First-principles data

* Ag3SO4F (P-43m), -2% uniaxial strain along [110]: SevenNet-l3i5 (machine-learned potential) (remark: without LO-TO splitting) maximum zone-center phonon frequency (no LO-TO splitting) 959 cm⁻¹
* Cd$_5$S$_3$Se$_2$ (R3m): DFT-r2SCAN (remark: without LO-TO splitting) maximum zone-center phonon frequency (no LO-TO splitting) 291 cm⁻¹
* Mo$_3$SSe$_4$Te (Cm), -3.6% biaxial strain in the (100) plane, other dimensions held: rVV10 (remark: without LO-TO splitting) maximum zone-center phonon frequency (no LO-TO splitting) 387 cm⁻¹
* AlAu$_3$ (Pm$\bar{3}$m): vdW-DF-cx (remark: without LO-TO splitting) maximum zone-center phonon frequency (no LO-TO splitting) 172 cm⁻¹
* MgZnSn (P6$_3$mc): PET-MAD-S 1.6 (machine-learned potential) (remark: without LO-TO splitting) maximum zone-center phonon frequency (no LO-TO splitting) 206 cm⁻¹
* Ta$_2$WC$_2$Si (I4mm): MACE-MPA-0 (machine-learned potential) (remark: without LO-TO splitting) maximum zone-center phonon frequency (no LO-TO splitting) 557 cm⁻¹
* IrPd$_3$Cu$_4$ (P4/mmm): DFT-PBEsol (remark: without LO-TO splitting) maximum zone-center phonon frequency (no LO-TO splitting) 246 cm⁻¹
* NbWSe$_4$ (Cm), on the lattice of NbWTe4: rVV10 (remark: without LO-TO splitting) maximum zone-center phonon frequency (no LO-TO splitting) 254 cm⁻¹
* LaCu$_2$Si$_3$ (P6/mmm): HSEsol (remark: without LO-TO splitting) maximum zone-center phonon frequency (no LO-TO splitting) 357 cm⁻¹
* KCd2InSe4 (I-42m): DFT-HSE06 (remark: doubtful: it relaxed to a cell whose proportions differ from the given one's by over 8%; without LO-TO splitting) maximum zone-center phonon frequency (no LO-TO splitting) 214 cm⁻¹
* Ag$_3$PS$_4$ (P$\bar{4}$3m): DFT-r2SCAN (remark: without LO-TO splitting) maximum zone-center phonon frequency (no LO-TO splitting) 479 cm⁻¹
* SiSn (P6$_3$mc), +1% biaxial strain in the (0001) plane: DFT-r2SCAN (remark: without LO-TO splitting) maximum zone-center phonon frequency (no LO-TO splitting) 350 cm⁻¹
* InGaAsBi (P$\bar{4}$m2), on the lattice of InGaAsSb: PET-OMat-S (machine-learned potential) (remark: without LO-TO splitting) maximum zone-center phonon frequency (no LO-TO splitting) 218 cm⁻¹
* AgGa$_2$Ge (P4/mmm): PET-OMat-S (machine-learned potential) (remark: doubtful: it relaxed to a cell whose proportions differ from the given one's by over 8%; without LO-TO splitting) maximum zone-center phonon frequency (no LO-TO splitting) 127 cm⁻¹
* Cd$_2$GaBiO$_6$ (R3), on the lattice of Cd2AlBiO6: DFT-r2SCAN (remark: without LO-TO splitting) maximum zone-center phonon frequency (no LO-TO splitting) 689 cm⁻¹
* HfNiGe$_2$ (P4/nmm): DFT-r2SCAN (remark: without LO-TO splitting) maximum zone-center phonon frequency (no LO-TO splitting) 267 cm⁻¹
* MnS$_2$ (P$\bar{3}$m1): DFT (LDA) (remark: doubtful; without LO-TO splitting) maximum zone-center phonon frequency (no LO-TO splitting) 359 cm⁻¹; vs experiment: MnS2 (pyrite, Pa-3): highest zone-centre phonon 480 cm⁻¹ (powder, Raman scattering in diamond anvil cell)
* Bi$_2$ScInO (P4/mmm): MACE-MPA-0 (machine-learned potential) (remark: without LO-TO splitting) maximum zone-center phonon frequency (no LO-TO splitting) 448 cm⁻¹
* LaN$_2$ (I4/mmm): MACE-MPA-0 (machine-learned potential) (remark: without LO-TO splitting) maximum zone-center phonon frequency (no LO-TO splitting) 1201 cm⁻¹
* Hf2Zr2CN3 (Pmmm): PET-OMAD-S (machine-learned potential) (remark: without LO-TO splitting) maximum zone-center phonon frequency (no LO-TO splitting) 615 cm⁻¹
* CaPdNiP2 (I-4m2), +1.2% uniaxial strain along [001]: PET-OMat-S (machine-learned potential) (remark: without LO-TO splitting) maximum zone-center phonon frequency (no LO-TO splitting) 367 cm⁻¹
* Sc$_4$In$_3$N$_7$ (R3m): DFT-PBEsol (remark: without LO-TO splitting) maximum zone-center phonon frequency (no LO-TO splitting) 624 cm⁻¹
* Ag$_2$CdSnTe$_4$ (I$\bar{4}$2m): DFT-PBEsol (remark: without LO-TO splitting) maximum zone-center phonon frequency (no LO-TO splitting) 179 cm⁻¹
* HgZnSTe (R3m): MACE-MPA-0 (machine-learned potential) (remark: without LO-TO splitting) maximum zone-center phonon frequency (no LO-TO splitting) 268 cm⁻¹